Si₃Ge₅ in #8
functional: DFT-PBEsol
calculated band gap: 0.18 eV

rock-salt SrTe in Fm-3m, (110) surface, 14.0 Å film
functional: HSE06+D3(BJ)
calculated band gap: 2.26 eV
experimental value: bulk SrTe (Fm-3m): smallest direct gap 3.6 eV (optical spectroscopy)